CsLaCdTe3 (Cmcm): theory against experiment

Volume. In the lab it is 39.28 Å³/atom (293 K, diffraction). Calculations give 37.03 Å³/atom with HSE06+D3, 41.97 Å³/atom with PET-OMat-S (machine-learned potential), 41.24 Å³/atom with HSE06, 41.01 Å³/atom with r2SCAN, 38.62 Å³/atom with PBEsol, 39.34 Å³/atom with r²SCAN+rVV10, 39.2 Å³/atom with HSEsol, 41.82 Å³/atom with SevenNet-l3i5 (machine-learned potential), 41.89 Å³/atom with PBE, 39.08 Å³/atom with PET-MAD-S 1.6+D3(BJ) (machine-learned potential) and 41 Å³/atom with r²SCAN+SOC.

Density. Experiment gives 5.404 g/cm³ (orthorhombic, calculated from X-ray cell). Calculations give 5.143 g/cm³ with HSE06, 5.73 g/cm³ with HSE06+D3, 5.07 g/cm³ with PBE, 5.4 g/cm³ with r²SCAN+rVV10, 5.17 g/cm³ with r2SCAN and 5.42 g/cm³ with HSEsol.